First-principles data

compound  symmetry  system  functional  remark  result  experimental value
Mg<sub>3</sub>HgO<sub>4</sub>  Pmn2<sub>1</sub>  -  r²SCAN+rVV10  -  bulk modulus B<sub>0</sub> 120 GPa  -
Hf<sub>2</sub>CuSi<sub>2</sub>  P4/mbm  -  r²SCAN  -  ΔH<sub>f</sub> -0.62 eV per atom  -
LuMoO4  C2/c  -  r²SCAN  -  shear modulus G 77 GPa; Young modulus 202 GPa  -
Ca<sub>2</sub>Ga<sub>3</sub>Ge  Pmm2  -  r²SCAN, for the best-conducting or the mean polarisation  -  threshold energy for interband transitions to give ε″ = 1 (most conductive or averaged polarisation) 0.62 eV  -
Y<sub>3</sub>InO<sub>6</sub>  Cmc2<sub>1</sub>  -  r²SCAN  -  κ<sub>lat</sub> along the a axis at room temperature from the phonon Boltzmann equation in r2SCAN 3.21 W/(m·K); κ<sub>ph</sub>(300 K) parallel to b from the Peierls–Boltzmann equation at the r²SCAN level 3.12 W/(m·K); phonon thermal conductivity along the c axis at room temperature from r2SCAN Boltzmann transport calculations 4.55 W/(m·K); MFP below which phonons contribute 50% of κ<sub>lat</sub> at room temperature (r²SCAN, BTE) 20.0 nm; r2SCAN-BTE orientationally averaged lattice thermal conductivity at room temperature in the isotopically pure limit 3.63 W/(m·K); 4ph scattering rate Γ<sub>4ph</sub> normalised by the total rate for heat-carrying modes at room temperature (BTE with r2SCAN force constants) 8.8 %  -
La<sub>3</sub>GaO<sub>6</sub>  Cmc2<sub>1</sub>  -  r²SCANh  -  electronic dielectric constant 3.84; frequency of the lowest Γ-point optical mode 66 cm⁻¹; ω<sub>max</sub>(Γ) with LO–TO splitting 655 cm⁻¹  -
B2 TiAl  Pm-3m  (211) face  r²SCAN  -  E<sub>vac</sub> − E<sub>F</sub> 3.75 eV  -
Rb<sub>17</sub>Fe<sub>5</sub>O<sub>16</sub>  Cm  -  Meep, on r²SCAN+U with the gap of HSE06  -  wire-grid PER at 248 nm 11.6 dB; WGP transmission T (λ = 248 nm) 64 %  -
SrSn2O3  Pcca  -  r²SCAN+rVV10  -  magnetic moment 0.00 μB/atom  -
BiWSbO<sub>6</sub>  C2  -  Boltzmann equation in r²SCAN  -  wave-like tunneling fraction of the lattice thermal conductivity at room temperature from the Boltzmann transport equation with r2SCAN 17.64 %; ratio of maximum to minimum directional lattice thermal conductivity at room temperature from the Boltzmann transport equation with the r2SCAN functional 2.34; smallest eigenvalue of the κ<sub>L</sub> tensor at room temperature (r2SCAN-BTE) 1.59 W/(m·K); mean ratio of phonon line width to phonon frequency at room temperature (DFT-BTE, r2SCAN) 2.84 %; κ<sub>l</sub>,avg (300 K, phonon BTE, r2SCAN) 2.77 W/(m·K)  -
Al<sub>5</sub>As<sub>3</sub>Se<sub>3</sub>  Cm  carriers: both  PBEsol, with HSE06's band energies  not converged  mobility of holes along the most favourable axis, computed using full matrix elements 24 cm²/(V s)  -
Ca<sub>2</sub>CdAs<sub>2</sub>  Cmc2<sub>1</sub>  -  r²SCAN  -  ΔH<sub>f</sub> -1.12 eV per atom  -
Cu<sub>2</sub>FeGeS<sub>4</sub>  Pmn2<sub>1</sub>  -  r²SCAN  -  cell volume per atom 18.5 Å³/atom  Cu2FeGeS4 (I-42m): volume 18.63 Å³/atom (diffraction)
Zn<sub>2</sub>SnGeP<sub>4</sub>  I-4  -  HSE  -  HSE06 BTE lattice thermal conductivity κ<sub>L</sub> in the best-conducting direction at room temperature 32.84 W/(m·K)  -
Mn<sub>2</sub>CoSn<sub>3</sub>  Cmmm  -  r²SCAN  -  cell volume per atom 19.4 Å³/atom  -
CsLaCdTe<sub>3</sub>  Cmcm  -  HSE  -  computed smallest valence-to-conduction band separation at the same k-point 2.45 eV; computed E<sub>g</sub> (with SOC) 2.15 eV  -
PrRh2H7  Cmmm  -  r²SCAN  -  density 6.84 g/cm3; formation energy ΔE<sub>cp</sub> relative to the most competing phases 43 meV/atom; electronic density of states at the Fermi level N(E<sub>F</sub>) 0.21 per eV per atom  -
Y<sub>2</sub>HgO<sub>4</sub>  Fd-3m  -  r²SCANh  -  static relative permittivity 20.9  -
Cu<sub>2</sub>Ta<sub>4</sub>O<sub>11</sub>  C2/c  -  HSE  -  cell volume per atom 12.2 Å³/atom  -
YAl3C3  P63/mmc  -  r²SCAN  -  bulk modulus B<sub>0</sub> 168 GPa  -
ScAsO<sub>4</sub>  I4<sub>1</sub>/a  -  r²SCAN  -  density 4.93 g/cm3; formation energy ΔE<sub>cp</sub> relative to the most competing phases 10 meV/atom; E<sub>coh</sub> 5.51 eV per atom  -
Ca<sub>4</sub>CdTl<sub>3</sub>  I4/mmm  -  r²SCAN  -  density 6.48 g/cm3; formation energy ΔE<sub>cp</sub> relative to the most competing phases 0 meV/atom; E<sub>coh</sub> 2.46 eV per atom; electronic density of states at the Fermi level N(E<sub>F</sub>) 0.47 per eV per atom  -
Ti<sub>2</sub>TcCo  Fm-3m  -  r²SCAN  -  density 7.54 g/cm3; formation energy ΔE<sub>cp</sub> relative to the most competing phases -38 meV/atom; E<sub>coh</sub> 5.60 eV per atom; electronic density of states at the Fermi level N(E<sub>F</sub>) 0.32 per eV per atom  -
CuInSiS<sub>4</sub>  I-4  -  r²SCAN+rVV10  -  shear modulus G 24 GPa; Young modulus 61 GPa  -